Simulation summary

Q: What does r²SCAN give for Co1 Hg1 Se1 Zr6 (space group P6̄)?
A: The bulk modulus is 118 GPa.

Task: estimate the HSE06 result for Al1 Fe4 Ti2 V1 (space group R3̄m).
Answer: theoretical least direct gap 0.47 eV

Q: What does r2SCAN+U give for Ag1 Ce1 F6 Rb2 (space group P2₁/c)?
A: The density is 4.51 g/cm³ and the energy above competing phases is 127 meV/atom.

Q: What does HSE06 give for Li8 O6 Si1 (space group P6₃cm)?
A: The theoretical band gap is 6.46 eV.

Task: estimate the r²SCAN result for ScHf3Ni2Si4 (space group Cm).
Answer: shear modulus 94.2 GPa and Young's modulus 237 GPa

Task: estimate the r²SCAN result for Ba4I3ClF4 (space group P4mm).
Answer: magnetic moment 0.00 μB per atom

Task: estimate the r2SCAN+rVV10 result for Mn4FeCoAl2 (space group P-4m2).
Answer: largest atomic moment 3.51 μB, magnetisation 0.21 T, size of the spin polarisation at Fermi level 34 % and lead of parallel spins over the best other order -193.6 meV per magnetic atom

Q: What does HSE06 give for F6 Li2 Pt1 (space group P3̄1m)?
A: The theoretical band gap is 4.92 eV.

Q: What does r²SCAN give for Ti2WB6 (space group P6/mmm)?
A: The volume is 8.5 Å³ per atom.

Task: estimate the r²SCAN result for CdUF6 (space group P21/m).
Answer: density 7.56 g/cm³ and cohesive energy 4.94 eV/atom

Q: What does r²SCAN give for Ce1 Fe3 Rh12 (space group I4/mmm)?
A: The density is 11.26 g/cm³, the energy above competing phases is 54 meV/atom, the cohesive energy is 5.40 eV/atom and the states at Fermi level is 0.77 per eV per atom.

Task: estimate the HSE06 result for 2H-BaNiO3 (space group P63/mmc).
Answer: theoretical band gap 3.26 eV

Q: What does r²SCAN give for As4 O5 Se5 Sr4 (space group C2)?
A: The volume is 22.7 Å³ per atom.

Task: estimate the r²SCAN result for Al1 B6 V2 (space group R3̄m) (without spin polarization).
Answer: density 4.51 g/cm³, cohesive energy 6.08 eV/atom and states at Fermi level 0.36 per eV per atom

Task: estimate the r²SCAN result for MnGaGe (space group P4/nmm).
Answer: shear modulus 43 GPa and Young's modulus 108 GPa

Q: What does PBE give for Au5 Mn1 Y3 (space group R3̄)?
A: The density is 11.27 g/cm³, the energy above competing phases is 71 meV/atom, the cohesive energy is 4.24 eV/atom and the states at Fermi level is 0.61 per eV per atom.

Task: estimate the r2SCAN+U+rVV10 result for Co1 H6 Ni1 O6 (space group P1).
Answer: volume 6.7 Å³ per atom

Q: What does r²SCAN give for Rh1 Se6 Zr2 (space group R3̄)?
A: The density is 5.59 g/cm³, the energy above competing phases is 99 meV/atom, the cohesive energy is 4.68 eV/atom and the states at Fermi level is 0.47 per eV per atom.

Q: What does r²SCAN give for Ba2 F6 Mg1 (space group P3̄m1)?
A: The formation energy is -4.07 eV per atom.

Task: estimate the r²SCAN result for AgSbS2 (space group Cc).
Answer: volume 23.1 Å³ per atom
In the lab, it shows a volume of 23.17 Å³/atom (diffraction).

Q: What does r²SCAN give for B1 Mn1 Ti1 (space group Pnma)?
A: The theoretical band gap is 0.00 eV.

Q: What does QSGW give for Al1 Rb1 S4 Si1 (space group I4̄)?
A: The theoretical band gap is 6.71 eV.

Q: What does PBE give for Pd1 V5 (space group F4̄3m)?
A: The formation energy is 0.07 eV per atom.

Q: What does r²SCAN give for Al4Mo3O3N6 (space group P321)?
A: The formation energy is -1.65 eV per atom.

Q: What does HSEsol give for Cd4GeSe6 (space group Cc)?
A: The volume is 26.1 Å³ per atom.
In the lab, it shows a volume of 26.27 Å³/atom (293 K, diffraction).

Task: estimate the r²SCAN result for Na2Mn2Cl3F3 (space group R32).
Answer: theoretical least direct gap 3.88 eV

Task: estimate the r²SCAN result for Nb4Fe3 (space group P6/mmm).
Answer: magnetic moment 0.77 μB per atom

Task: estimate the PBE result for Dy1 Mg7 (space group Im3̄m) (remark: 4f moments left out).
Answer: magnetic moment 0.00 μB per atom

Task: estimate the PBE result for Cs2 Si1 Te3 (space group C2/m).
Answer: density 3.74 g/cm³, energy above competing phases 32 meV/atom and cohesive energy 2.89 eV/atom

Q: What does PBE give for K2 Mg1 Se4 Ti1 (space group Fddd)?
A: The formation energy is -1.22 eV per atom.

Q: What does r²SCAN give for Sr2AgSi2O7 (space group P-421m)?
A: The volume is 14.9 Å³ per atom.

Task: estimate the r2SCAN+rVV10 result for Al1 Au1 S2 (space group Fdd2).
Answer: formation energy -0.72 eV per atom